DFT results

SrCaSnO4 in Pmc21
functional: MACE-MPA-0 (machine-learned potential)
v<sub>t</sub> (polycrystal): 3.216 km s⁻¹
Debye temperature Θ<sub>D</sub> from the average sound velocity: 439.0 K

BeCd2Hg2Te5 in P1
functional: PET-OMat-S (machine-learned potential)
v<sub>t</sub> (polycrystal): 1.611 km s⁻¹
Debye temperature Θ<sub>D</sub> from the average sound velocity: 166.8 K

orthorhombic Sc<sub>6</sub>Co<sub>3</sub>InGa<sub>2</sub> in Cmmm
functional: PET-OMat-S (machine-learned potential)
v<sub>t</sub> (polycrystal): 3.110 km s⁻¹
Debye temperature Θ<sub>D</sub> from the average sound velocity: 394.7 K

tetragonal YScP<sub>2</sub> in P4/mmm
functional: GGA-PBEsol
v<sub>t</sub> (polycrystal): 3.970 km s⁻¹
Debye temperature Θ<sub>D</sub> from the average sound velocity: 481.1 K

WRuIrRh in Pmmm
functional: HSE
v<sub>t</sub> (polycrystal): 3.715 km s⁻¹
Debye temperature Θ<sub>D</sub> from the average sound velocity: 508.7 K

orthorhombic Ba<sub>2</sub>CoO<sub>3</sub> in Immm
functional: GGA-PBEsol
v<sub>t</sub> (polycrystal): 2.410 km s⁻¹
Debye temperature Θ<sub>D</sub> from the average sound velocity: 317.9 K

CdLa2VO6 in R-3
functional: GGA-PBEsol
v<sub>t</sub> (polycrystal): 2.034 km s⁻¹
Debye temperature Θ<sub>D</sub> from the average sound velocity: 292.3 K

orthorhombic Au<sub>3</sub>VS<sub>2</sub>Te<sub>2</sub> in Cmm2
functional: GGA-PBEsol
v<sub>t</sub> (polycrystal): 1.519 km s⁻¹
Debye temperature Θ<sub>D</sub> from the average sound velocity: 169.9 K

orthorhombic Mg<sub>2</sub>GeO<sub>4</sub> in Imma
functional: GGA-PBEsol
v<sub>t</sub> (polycrystal): 4.259 km s⁻¹
Debye temperature Θ<sub>D</sub> from the average sound velocity: 648.0 K
measured: Mg2GeO4 (Pnma): transverse speed of sound = 4.22 km/s (polycrystal, 98.3% dense, 293 K, ultrasonic)

tetragonal Zr<sub>4</sub>SeS<sub>3</sub> in I4mm
functional: PET-OMAD-S (machine-learned potential)
v<sub>t</sub> (polycrystal): 2.762 km s⁻¹
Debye temperature Θ<sub>D</sub> from the average sound velocity: 351.6 K

monoclinic Sr<sub>6</sub>S<sub>5</sub>Te in C2/m
functional: GGA-PBEsol
v<sub>t</sub> (polycrystal): 2.799 km s⁻¹
Debye temperature Θ<sub>D</sub> from the average sound velocity: 303.7 K

cubic Ru<sub>4</sub>ZrGe<sub>3</sub> in Im-3m
functional: PET-OMat-S (machine-learned potential)
v<sub>t</sub> (polycrystal): 2.751 km s⁻¹
Debye temperature Θ<sub>D</sub> from the average sound velocity: 374.3 K

trigonal Nb<sub>6</sub>CN<sub>2</sub> in P-31m
functional: HSE
v<sub>t</sub> (polycrystal): 4.013 km s⁻¹
Debye temperature Θ<sub>D</sub> from the average sound velocity: 561.3 K

CsKPb2O3 in C2
functional: MACE-MPA-0 (machine-learned potential)
v<sub>t</sub> (polycrystal): 1.328 km s⁻¹
Debye temperature Θ<sub>D</sub> from the average sound velocity: 148.0 K

orthorhombic MoPd<sub>2</sub>Ir in Cmcm
functional: HSEsol
v<sub>t</sub> (polycrystal): 2.612 km s⁻¹
Debye temperature Θ<sub>D</sub> from the average sound velocity: 360.8 K

monoclinic Ba<sub>3</sub>SrAsSe<sub>2</sub>I in Pm
functional: PET-OMat-S+D3(BJ) (machine-learned potential)
v<sub>t</sub> (polycrystal): 2.008 km s⁻¹
Debye temperature Θ<sub>D</sub> from the average sound velocity: 200.0 K

monoclinic RbKTl<sub>2</sub>BrCl<sub>3</sub> in Pm
functional: GGA-PBEsol
v<sub>t</sub> (polycrystal): 1.341 km s⁻¹
Debye temperature Θ<sub>D</sub> from the average sound velocity: 138.8 K

PbSi5C6 in Pmm2
functional: GFN1-xTB (tight binding)
v<sub>t</sub> (polycrystal): 4.999 km s⁻¹
Debye temperature Θ<sub>D</sub> from the average sound velocity: 719.6 K

orthorhombic Sr<sub>4</sub>SSe<sub>3</sub> in Pmmm
functional: GGA-PBEsol
v<sub>t</sub> (polycrystal): 2.619 km s⁻¹
Debye temperature Θ<sub>D</sub> from the average sound velocity: 281.4 K

monoclinic Ca<sub>4</sub>MgZnO<sub>6</sub> in C2/m
functional: HSE
v<sub>t</sub> (polycrystal): 4.095 km s⁻¹
Debye temperature Θ<sub>D</sub> from the average sound velocity: 589.2 K

orthorhombic Ca<sub>2</sub>NiAuIn<sub>4</sub> in Amm2
functional: MACE-MPA-0 (machine-learned potential)
v<sub>t</sub> (polycrystal): 1.821 km s⁻¹
Debye temperature Θ<sub>D</sub> from the average sound velocity: 212.1 K

orthorhombic Hf<sub>2</sub>TiRh<sub>3</sub>Ni<sub>2</sub>B in Amm2
functional: MACE-MPA-0 (machine-learned potential)
v<sub>t</sub> (polycrystal): 2.470 km s⁻¹
Debye temperature Θ<sub>D</sub> from the average sound velocity: 342.3 K

TlZnInI2Br4 in C2
functional: GGA-PBEsol
v<sub>t</sub> (polycrystal): 1.104 km s⁻¹
Debye temperature Θ<sub>D</sub> from the average sound velocity: 113.8 K

monoclinic TlInPbBr<sub>2</sub>I<sub>2</sub> in Cm
functional: PET-MAD-S 1.6 (machine-learned potential)
v<sub>t</sub> (polycrystal): 0.993 km s⁻¹
Debye temperature Θ<sub>D</sub> from the average sound velocity: 97.63 K

tetragonal FeRu<sub>3</sub>Pt<sub>4</sub> in I4/mmm
functional: GGA-PBEsol
remark: not the ground state
v<sub>t</sub> (polycrystal): 3.067 km s⁻¹
Debye temperature Θ<sub>D</sub> from the average sound velocity: 421.7 K

tetragonal FePb<sub>2</sub> in P4<sub>2</sub>/mnm
functional: GGA-PBEsol
remark: not the ground state
v<sub>t</sub> (polycrystal): 1.768 km s⁻¹
Debye temperature Θ<sub>D</sub> from the average sound velocity: 201.0 K

tetragonal B<sub>2</sub>NP in P-4m2
functional: GFN1-xTB (tight binding)
v<sub>t</sub> (polycrystal): 7.822 km s⁻¹
Debye temperature Θ<sub>D</sub> from the average sound velocity: 1240 K

orthorhombic TiV<sub>3</sub>Rh<sub>2</sub>Pt<sub>2</sub> in Fmmm
functional: MACE-MPA-0 (machine-learned potential)
v<sub>t</sub> (polycrystal): 2.847 km s⁻¹
Debye temperature Θ<sub>D</sub> from the average sound velocity: 390.2 K

Tl2PdCl3Br in Amm2
functional: GGA-PBEsol
v<sub>t</sub> (polycrystal): 1.223 km s⁻¹
Debye temperature Θ<sub>D</sub> from the average sound velocity: 130.3 K

CdZn3Se2Te2 in Cm
functional: GGA-PBEsol
v<sub>t</sub> (polycrystal): 1.959 km s⁻¹
Debye temperature Θ<sub>D</sub> from the average sound velocity: 219.1 K

Cs2RbBi3Te2SSe3 in P1
functional: PET-OMat-S (machine-learned potential)
v<sub>t</sub> (polycrystal): 1.583 km s⁻¹
Debye temperature Θ<sub>D</sub> from the average sound velocity: 158.5 K

orthorhombic KInP<sub>2</sub>S<sub>6</sub> in Imm2
functional: GGA-PBEsol
v<sub>t</sub> (polycrystal): 1.648 km s⁻¹
Debye temperature Θ<sub>D</sub> from the average sound velocity: 189.5 K